Simulation summary

Crystal & Space group & System & measured & Functional & Remark & Result \\
\hline
MnNi2Cu & I4/mmm & (100) surface, 5.4 Å film & - & DFT-r2SCAN & - & D(E) averaged from about 0.2 eV below to about 0.2 eV above E_F 0.534 states/eV per atom; spin polarisation of the electronic states near the Fermi level -38.86 %; maximum site-projected spin moment 4.082 μ_B \\
Ga3Al2N3P2 & R3m & - & - & PET-MAD-S 1.6 (machine-learned potential) & - & elastic stiffness coefficient c44 63.68 GPa; ν_VRH 0.265; empirical-model Hv 10.60 GPa; polycrystalline longitudinal sound velocity 7.189 km s⁻¹; isotropic aggregate V_S 4.064 km s⁻¹; θ_D from elastic constants 553.9 K \\
MgMnCu2S4 & I-42m & (100) surface, 8.0 Å film & - & DFT (LDA) & - & conduction band minimum below the vacuum level 4.6 eV \\
NiCo2Se4(010) slab & C2/m & thickness t = 5.3 Å & - & optPBE-vdW & doubtful: it includes the strain energy of another functional's geometry & surface energy σ 0.7 J/m^2 \\
Y2SiS(100) slab & I4_1/amd & thickness t = 11.2 Å & - & DFT-PBEsol & - & D(E) averaged from about 0.2 eV below to about 0.2 eV above E_F 0.270 states/eV per atom \\
Sc3AuAl2 & P4/mmm & - & - & PET-OMat-S (machine-learned potential) & - & elastic stiffness coefficient c44 70.32 GPa; ν_VRH 0.326 \\
Mg3PtAu2(110) slab & P4/mmm & thickness t = 11.2 Å & - & DFT-HSE06 & - & computed energy band gap 0.0 eV \\
Sc8GeAs5 & I-4 & point defect P_As (site 1 of 2), 1-in-10 replacement & - & SCAN+rVV10 & - & D(E) averaged from about 0.4 eV below to about 0.4 eV above E_F 0.842 states/eV per atom \\
Hf4IrPd & P4/mcc & point defect Ni_Pd, 1-in-4 replacement & - & TM & doubtful: it includes the strain energy of another functional's geometry & ΔE_sub 0.5 eV \\
Ir2Cu3(10-11) slab & R-3m & thickness t = 6.9 Å & - & DFT-HSE06 & - & computed energy band gap 0.0 eV \\
Hf3Ge2 & P4/mbm & point defect Mg_Ge, 1-in-12 replacement & - & DFT-r2SCAN & - & D(E) averaged from about 0.4 eV below to about 0.4 eV above E_F 0.638 states/eV per atom \\
ordered MoS1.5Te0.5 & Pmc2_1 & neutral point defect V_S (site 3 of 3), 24-atom cell, μ_i = μ_i(pure element) & - & DFT (LDA) & doubtful: it includes the strain energy of another functional's geometry & formation energy 3.6 eV \\
LiGaS2 & I-42d & - & - & HSEsol & - & reciprocal of the direction-averaged inverse hole effective mass 0.574 m₀ \\
tantalum diarsenide (TaAs2) & C2/m & - & a = 9.35, b = 3.388, c = 7.76 Å (on the paper's own axes) & DFT-r2SCAN & - & cell parameter a 9.367 Å; lattice parameter b 3.422 Å; unit-cell edge length c 7.797 Å \\
tin disulfide (SnS2) & R-3m & isolated sheet, 1-layer & SnS2 (P-3m1): ionisation energy = 6.54 eV & PBEsol+D3(BJ) & - & ionization potential (IP) 6.8 eV \\
YCuO3(100) slab & Pnma & thickness t = 6.2 Å & - & DFT-HSE06 & - & ionization potential (IP) 6.9 eV \\
MgAg3Zn3 & P6_3/m & - & - & optPBE-vdW & doubtful: it includes the strain energy of another functional's geometry & ΔE_f -0.1 eV/atom \\
ZrMoCr2C2 & P4mm & - & - & DFT-PBEsol & - & atomic volume 12 Å³ per atom \\
CaAgF3 & R3c & - & - & DFT-r2SCAN & - & average electron effective mass 0.57 m₀ \\
ordered LaIn0.5Ga0.5 & P4/mmm & point defect Sn_Ga, 1-in-8 replacement & - & r2SCAN+SOC & doubtful: it includes the strain energy of another functional's geometry & ΔE_sub -0.2 eV \\
AgGaSe2O8 & C2/m & - & - & DFT-r2SCAN & - & atomic volume 13 Å³ per atom \\
Pt4InP & P4/mmm & neutral P-on-In antisite, 24-atom cell, from the pure elements & - & SevenNet-l3i5 (machine-learned potential) & - & formation energy 0.8 eV \\
Pd5BiSe & P4/mmm & neutral point defect V_Bi, 28-atom cell, μ_i = μ_i(pure element) & - & DFT-PBEsol & - & formation energy 2.3 eV \\
TlGeSbBr6(11-20) slab & P312 & thickness t = 10.7 Å & - & N12 & - & ionization potential (IP) 6.1 eV \\